Simulation summary

HSE06@PBE run on rhombohedral perovskite cesium germanium iodide, -1% (11-20) biaxial strain finished: computed bandgap energy = 0.96 eV; vs experiment: unstrained CsGeI3 (R3m): band gap = 1.6 eV
WC run on Mg2Cd6S3Se5 (space group Cm), +1% (001) biaxial strain finished: computed bandgap energy = 0.92 eV
DFT (PBE) run on ordered MnHg0.5Cd0.5 (space group Fm-3m), uniaxial strain ∥ [111]: +2.4% finished: computed bandgap energy = 0.00 eV
PBE0 run on Hg4SSe2Te (space group P3m1), on the lattice of Cd4SSe2Te finished: computed bandgap energy = 0.72 eV
PBE+D4 run on Ga7P4Sb3 (space group Cm), Cm atomic arrangement with 33% mixed pairs finished: computed bandgap energy = 0.18 eV
WC run on Heusler Rh2CuSn finished: computed bandgap energy = 0.00 eV
revTPSS run on Pt4Na7Sb (space group R3) finished: computed bandgap energy = 0.00 eV
DFT (PBE) run on PbSnSTe (space group P4/mmm) finished: computed bandgap energy = 0.00 eV
optB88-vdW run on AlBNAs (space group P-6m2), same cell size and shape as AlBNP finished: computed bandgap energy = 0.67 eV
DFT (PBE) run on NaCl-type scandium phosphide, at 12 GPa finished: computed bandgap energy = 0.00 eV; vs experiment: ScP (Fm-3m) at ambient pressure: band gap = 1.1 eV
BLYP+D3(BJ) run on In2GaAlN4 (space group Cm), uniaxial strain ∥ [100]: -1% finished: computed bandgap energy = 0.96 eV
r2SCAN meta-GGA run on WMoS3Se, two-dimensional crystal finished: computed bandgap energy = 1.78 eV
DFT (PBE) run on PtSSe, two-dimensional crystal finished: computed bandgap energy = 1.54 eV
PW91 run on Cs4SnS4 (space group P-43m), uniaxial strain ∥ [110]: -0.75% finished: computed bandgap energy = 2.10 eV
DFT-LDA run on InGaSSe, two-dimensional crystal, in-plane εxx = εyy = +3% finished: computed bandgap energy = 1.24 eV
HSEsol run on Sc2Ge2Te5 (space group P-3m1), uniaxial strain ∥ [11-20]: +1.2% finished: computed bandgap energy = 1.00 eV